DFT results

In the lab, unstrained SiO2 (P42/mnm) shows an optical gap of 8.75 eV (single crystal, 290 K, optical absorption threshold). With SCAN, we obtain for α-cristobalite SiO2 (space group P43212) (+6.75% shear strain between [001] and [100]) a computed lowest direct band-gap energy E_dir of 6.181 eV.